Computed values

According to PBE, Ir (P = 20 GPa) has a calculated band gap of 0.0 eV. As measured, Ir (Fm-3m) at ambient pressure has a band gap of 0 eV (a metal, no gap).